1. NbTaN2 (P4/mmm): SevenNet-l3i5 (machine-learned potential) elastic constant C44 1.52 GPa, Poisson's ratio (Hill average) 0.453, longitudinal speed of sound in a polycrystal 5.618 km/s, transverse speed of sound in a polycrystal 1.653 km/s, elastic Debye temperature 253.0 K
2. fcc Ru: DFT-r2SCAN elastic constant C44 267.1 GPa, Poisson's ratio (Hill average) 0.249, longitudinal speed of sound in a polycrystal 6.983 km/s, transverse speed of sound in a polycrystal 4.038 km/s, elastic Debye temperature 559.6 K; vs experiment: Ru (P63/mmc): longitudinal speed of sound 6.75 km/s (single crystal); Ru (hcp, P63/mmc): Poisson's ratio 0.25 (298 K, annealed), transverse speed of sound 3740 m/s; Ru (hexagonal, P63/mmc): Debye temperature 600 K (approximate)
3. B2 AlRu: DFT-r2SCAN elastic constant C44 136.7 GPa, Poisson's ratio (Hill average) 0.277, longitudinal speed of sound in a polycrystal 6.888 km/s, transverse speed of sound in a polycrystal 3.828 km/s, elastic Debye temperature 536.3 K; vs experiment: Poisson's ratio 0.28 (polycrystal, experimental column of Table 8)
4. ZnAgTi2 (P4/mmm): MACE-MPA-0 (machine-learned potential) elastic constant C44 78.90 GPa, Poisson's ratio (Hill average) 0.336, longitudinal speed of sound in a polycrystal 5.076 km/s, transverse speed of sound in a polycrystal 2.526 km/s, elastic Debye temperature 331.5 K
5. γ-InSe (R3m): DFT (LDA) elastic constant C44 10.33 GPa
6. InGaAl2O6 (R3): SevenNet-l3i5+D3(BJ) (machine-learned potential) elastic constant C44 89.00 GPa, Poisson's ratio (Hill average) 0.295, longitudinal speed of sound in a polycrystal 7.713 km/s, transverse speed of sound in a polycrystal 4.161 km/s, elastic Debye temperature 643.6 K
7. PdPtGe (P-62m): SevenNet-l3i5 (machine-learned potential) elastic constant C44 21.37 GPa
8. BaSrAsCl (P4/mmm): DFT-PBEsol elastic constant C44 13.37 GPa, Poisson's ratio (Hill average) 0.255, longitudinal speed of sound in a polycrystal 3.867 km/s, transverse speed of sound in a polycrystal 2.217 km/s, elastic Debye temperature 232.0 K